Simulation summary

orthorhombic ordered TiSi<sub>0.5</sub>Ge<sub>0.5</sub> (Pmmm, orthorhombic), 5 GPa by PBEsol → average volume per atom 14 A^3/atom
cubic perovskite SrCoO<sub>3</sub> by rSCAN → D(E) averaged from about 0.2 eV below to about 0.2 eV above E<sub>F</sub> 0.606 states/eV per atom, near-E<sub>F</sub> spin polarization -70.15 %, largest atomic spin magnetic moment 2.124 μB [experimental value: ordered moment 2.1 μB (cubic perovskite, polycrystal, for Co, electrochemical synthesis)]
tetragonal BaCaTi<sub>2</sub>O<sub>6</sub> (barium calcium titanium oxide) (P4/mmm, tetragonal) by PBEsol (remark: doubtful) → directional harmonic mean hole mass ⟨1/m<sub>h</sub>*⟩⁻¹ 1.141 m0
TiS<sub>2</sub> (titanium sulfide), sheet by PBEsol → E<sub>vac</sub> − E<sub>F</sub> 5.7 eV
tetragonal ordered Si<sub>0.5</sub>Ge<sub>0.25</sub>Sn<sub>0.25</sub> (P-4m2, tetragonal), ε_[001] = -1%, uniaxial by GW (G0W0@PBE) → calculated bandgap energy 0.6 eV
CsLiI2 (P-3m1) by PBE → electron band mass 0.36 m0
shandite-type Ni<sub>3</sub>In<sub>2</sub>S<sub>2</sub>, +3% strain along [0001], no Poisson relaxation by PBE → D(E) averaged from about 0.2 eV below to about 0.2 eV above E<sub>F</sub> 0.521 states/eV per atom, energy relative to the unstrained structure 5.108 meV per atom, uniaxial stress (tension positive) 3.196 GPa
Nb3CN2 (P-6m2), -4.5% biaxial strain in the (0001) plane by PET-OMat-S (machine-learned potential) → average volume per atom 11 A^3/atom
trigonal TiTa<sub>2</sub>C<sub>2</sub>Si (P-3m1, trigonal) by MACE-MPA-0 (machine-learned potential) → heat of formation -0.6 eV/atom
HfTiN2 (P-6m2), +1.5% shear strain between [11-20] and [1-100] by r2SCAN → D(E) averaged from about 0.2 eV below to about 0.2 eV above E<sub>F</sub> 0.277 states/eV per atom, energy relative to the unstrained structure 1.408 meV per atom, shear stress τ 2.884 GPa
ordered GaSe<sub>0.75</sub>S<sub>0.25</sub>, sheet, strained -1% along both in-plane axes by PBEsol → electron affinity 3.7 eV
orthorhombic VNbSe<sub>4</sub> (vanadium niobium selenide) (Cmmm, orthorhombic), +1% biaxial strain parallel to (001) by PBE → D(E) averaged from about 0.2 eV below to about 0.2 eV above E<sub>F</sub> 0.727 states/eV per atom, near-E<sub>F</sub> spin polarization 17.24 %, largest atomic spin magnetic moment 0.642 μB
orthorhombic perovskite BaTiO<sub>3</sub>, +1% biaxial strain parallel to (001) by GW (G0W0@PBE) → calculated smallest valence-to-conduction band gap at the same k-point 3.983 eV [experimental value: unstrained BaTiO3 (P4mm): smallest direct gap 3.05 eV (298 K, optical absorption)]
cristobalite-type BPO<sub>4</sub>, -1.5% strain along [110], no Poisson relaxation by r2SCAN → lowest optical phonon frequency at Γ (imaginary shown as negative) 240.6 cm^-1, mean high-frequency relative permittivity 2.547, directionally averaged long-wavelength refractive index 1.596 [experimental value: unstrained BPO4 (high-cristobalite type, I-4): refractive index 1.597 (at 589 nm, mean index); unstrained BPO4 (tetragonal I-4): electronic permittivity 2.7 (single crystal, in the basal plane, 300 K, FTIR reflectivity)]
orthorhombic Sc<sub>2</sub>In<sub>3</sub>Al<sub>3</sub>N<sub>8</sub> (scandium indium aluminum nitride) (Cmm2, orthorhombic) by PBE → static dielectric constant κ 12
As1 Br1 Na4 (I4/mmm), (001)-plane biaxial strain: -1% by LDA → energy relative to the unstrained structure 0.868 meV per atom, average in-plane stress (tensile positive) -0.498 GPa
tetragonal intermetallic MnFePt (I4mm, tetragonal) by vdW-DF-cx → total magnetic moment per atom 0.0 μ_B/atom
monoclinic Li<sub>2</sub>VNiS<sub>4</sub> (lithium vanadium nickel sulfide) (C2/m, monoclinic) by PBEsol → average volume per atom 15 A^3/atom
Au2Ag3Cu3 (P4mm) by EAM (force field) → single-crystal elastic constant C44 57.49 GPa
ordered CuSe<sub>0.5</sub>Te<sub>0.5</sub>, sheet by HSE06 (remark: doubtful: this k-mesh is coarse for a metal) → E<sub>vac</sub> − E<sub>F</sub> 6.0 eV
tetragonal Zn<sub>4</sub>HfSiO<sub>8</sub> (I-4, tetragonal) by SevenNet-l3i5+D3(BJ) (machine-learned potential) → single-crystal elastic constant C44 36.47 GPa, ν<sub>VRH</sub> 0.385, polycrystalline longitudinal elastic wave velocity v<sub>l</sub> 5.227 km s⁻¹, transverse sound velocity v<sub>t</sub> of the polycrystalline aggregate 2.261 km s⁻¹, Debye temperature from elastic constants 326.4 K
hexagonal intermetallic CaZrCo<sub>10</sub> (P6/mmm, hexagonal) by PBE → density 7.425 g cm⁻³, mean distance to the closest neighbouring atom 2.480 angstrom, lattice parameter a 4.840 angstrom, unit-cell edge length c 7.943 angstrom, average Zr-site bond length (18 nearest neighbors) 3.009 angstrom
Cu2ZnGeTe4 (I-4), +0.8% biaxial strain in the (001) plane by r2SCAN → average volume per atom 27 A^3/atom
rhombohedral In<sub>3</sub>Ga<sub>3</sub>WO<sub>12</sub> (indium gallium tungsten oxide) (R3, rhombohedral), -2% biaxial strain parallel to (0001) by r²SCAN+rVV10 → average volume per atom 11 A^3/atom
orthorhombic GeSi<sub>2</sub>O<sub>6</sub> (C222, orthorhombic), ε_[001] = +3%, uniaxial by PBEsol (remark: doubtful) → directional harmonic mean hole mass ⟨1/m<sub>h</sub>*⟩⁻¹ 2.463 m0
monoclinic Si<sub>4</sub>C (Cm, monoclinic) by PBEsol (remark: doubtful: it relaxed to a cell whose proportions differ from the given one's by over 8%) → D(E) averaged from about 0.2 eV below to about 0.2 eV above E<sub>F</sub> 0.146 states/eV per atom
rhombohedral CdFeSeTe (R3m, rhombohedral) by PBE (remark: not the ground state) → D(E) averaged from about 0.2 eV below to about 0.2 eV above E<sub>F</sub> 1.162 states/eV per atom, avg. Fermi velocity v<sub>F</sub> 1.153 10⁵ m/s, near-E<sub>F</sub> spin polarization -89.78 %, largest atomic spin magnetic moment 3.371 μB
hexagonal intermetallic Ni<sub>7</sub>Al<sub>2</sub>Pb<sub>2</sub> (P-6m2, hexagonal) by AM05 → average volume per atom 14 A^3/atom
Ti2CrCN2 (P-3m1), -0.75% biaxial strain in the (11-20) plane by PBEsol → D(E) averaged from about 0.2 eV below to about 0.2 eV above E<sub>F</sub> 0.303 states/eV per atom, near-E<sub>F</sub> spin polarization -20.32 %, largest atomic spin magnetic moment 2.207 μB, energy relative to the unstrained structure 1.978 meV per atom, average in-plane stress (tensile positive) -4.507 GPa
NaH (Fm-3m), +2% biaxial strain in the (001) plane, other dimensions held by PBE+D3(BJ) (remark: doubtful) → lowest optical phonon frequency at Γ (imaginary shown as negative) 515.8 cm^-1
monoclinic HfTi<sub>2</sub>VO<sub>8</sub> (hafnium titanium vanadium oxide) (P2, monoclinic) by PBE → largest atomic spin magnetic moment 0.907 μB
hexagonal Zr<sub>5</sub>Bi<sub>3</sub>P (zirconium bismuth phosphide) (P6<sub>3</sub>/mcm, hexagonal) by MACE-MPA-0 (machine-learned potential) → average volume per atom 22 A^3/atom